HSE06 run on monoclinic LaGd3O6 (Pm), O-site P (site 1 of 6), 1 in every 18 substituted finished: calculated widest gap near the Fermi level = 2.383 eV, calculated gap between filled and empty levels = 1.513 eV, net spin moment of the cell = 64 μB, largest spin moment on one atom = 6.882 μB
MACE-MPA-0 (machine-learned potential) run on MgSO4 (Cmcm) finished: volume = 12.3 Å³/atom; vs expt.: volume 11.03 Å³/atom (300 K, diffraction)